r²SCAN gives substitutional Sn on the Al site (Sn<sub>Al</sub>) in Hf<sub>3</sub>Rh<sub>2</sub>CuGaAl<sub>2</sub> (Cm, no. 8) (1 out of 6) a lattice constant a of 7.207 Å, a lattice constant b of 12.44 Å, a lattice constant c of 3.352 Å, a mean distance from the doped site to its 4 nearest neighbours of 2.674 Å and a change in volume per atom of 1.382 %.
r²SCAN gives rubidium copper trichloride (I4/mcm, no. 140) a lattice constant a of 7.147 Å, a lattice constant c of 9.455 Å, a density of 3.513 g/cm³, a mean distance to the nearest neighbour of 2.498 Å and a shortest distance between two atoms of 2.218 Å.
r²SCAN predicts that the barium copper aluminum silicide BaCuAlSi<sub>2</sub> (I-4m2, no. 119) has a lattice constant a of 4.391 Å, a lattice constant c of 10.30 Å, a density of 4.752 g/cm³, a mean distance to the nearest neighbour of 2.699 Å and a shortest distance between two atoms of 2.512 Å.
r²SCAN predicts that substitutional Zn on the Al site (Zn<sub>Al</sub>) (next to 8 Al, 1 Mo, 1 Ti and 2 W) in intermetallic TiWMoAl<sub>9</sub> (Fmm2, no. 42) (1 out of 27) has a lattice constant a of 5.356 Å, a lattice constant b of 8.353 Å, a lattice constant c of 16.09 Å, a mean distance from the doped site to its 12 nearest neighbours of 2.766 Å and a change in volume per atom of -0.234 %.
r²SCAN predicts that substitutional Cr on the Nb site (Cr<sub>Nb</sub>) in ordered Ta<sub>0.5</sub>Nb<sub>0.5</sub>C (P-6m2, no. 187) (1 out of 8) has a lattice constant a of 3.688 Å, a lattice constant c of 4.408 Å, a mean distance from the doped site to its 5 nearest neighbours of 2.133 Å and a change in volume per atom of -0.856 %.
r²SCAN predicts that substitutional Au on the Pd site (Au<sub>Pd</sub>) (site 3 of 4) in intermetallic HfPd<sub>9</sub>Zn<sub>2</sub> (P4/mmm, no. 123) (1 out of 18) has a lattice constant a of 3.944 Å, a lattice constant c of 11.65 Å, a mean distance from the doped site to its 12 nearest neighbours of 2.775 Å and a change in volume per atom of 0.722 %.
r²SCAN gives substitutional Cu on the Ag site (Cu<sub>Ag</sub>) (12-fold site) in intermetallic Sr<sub>2</sub>Pt<sub>5</sub>Ag<sub>5</sub> (Pmmm, no. 47) (1 out of 10) a lattice constant a of 4.467 Å, a lattice constant b of 5.507 Å, a lattice constant c of 9.542 Å, a mean distance from the doped site to its 12 nearest neighbours of 2.933 Å and a change in volume per atom of -1.244 %.
HSE predicts that the barium cerium nitride BaCeN<sub>2</sub> (P6<sub>3</sub>/mmc, no. 194) has a lattice constant a of 3.637 Å, a lattice constant c of 12.61 Å, a density of 7.024 g/cm³, a mean distance to the nearest neighbour of 2.533 Å and a shortest distance between two atoms of 2.423 Å. Measurements on it find a = 3.651, c = 12.66 Å (X-ray and neutron powder diffraction).
r²SCAN gives substitutional Mn on the Cr site (Mn<sub>Cr</sub>) in intermetallic CrPt<sub>2</sub>Pd (P4/mmm, no. 123) (1 out of 8) a lattice constant a of 3.897 Å, a lattice constant c of 3.885 Å, a mean distance from the doped site to its 12 nearest neighbours of 2.760 Å and a change in volume per atom of 0.132 %.
HSE gives ordered In<sub>0.25</sub>Al<sub>0.75</sub>As (P1, no. 1) a lattice constant a of 4.089 Å, a lattice constant b of 7.080 Å, a lattice constant c of 7.088 Å, a density of 4.252 g/cm³, a mean distance to the nearest neighbour of 2.473 Å and a mean distance from As to its 4 nearest neighbours of 2.506 Å.
r²SCAN predicts that Pb5SnS4Se2 (Pm) has a lattice constant a of 6.017 Å, a lattice constant b of 6.042 Å and a lattice constant c of 9.578 Å.
r²SCAN predicts that Au substituting for Cu in LaNi4Cu (P-6m2) (1 in 6) has a lattice constant a of 5.028 Å, a lattice constant c of 3.956 Å, a mean distance from the doped site to its 6 nearest neighbours of 2.535 Å and a change in volume per atom of 1.588 %.
r²SCAN predicts that Ag<sub>3</sub>PSe<sub>4</sub> (I-42m, no. 121) has a lattice constant a of 5.963 Å and a lattice constant c of 11.30 Å.
GGA-PBEsol gives substitutional Ru on the vanadium site (Ru<sub>V</sub>) in hexagonal vanadium diboride (1 out of 8) a lattice constant a of 2.990 Å, a lattice constant c of 3.017 Å, a mean distance from the doped site to its 12 nearest neighbours of 2.324 Å and a change in volume per atom of 1.426 %.
r²SCAN predicts that Ti4TaN4 (I4/m) has a lattice constant a of 6.682 Å and a lattice constant c of 4.284 Å.
r²SCAN predicts that Al substituting for Zn (site 1 of 2) in Mg3CdZn2O6 (Pmm2) (1 in 8) has a lattice constant a of 3.266 Å, a lattice constant b of 3.270 Å, a lattice constant c of 13.98 Å, a mean distance from the doped site to its 4 nearest neighbours of 1.793 Å and a change in volume per atom of -0.273 %.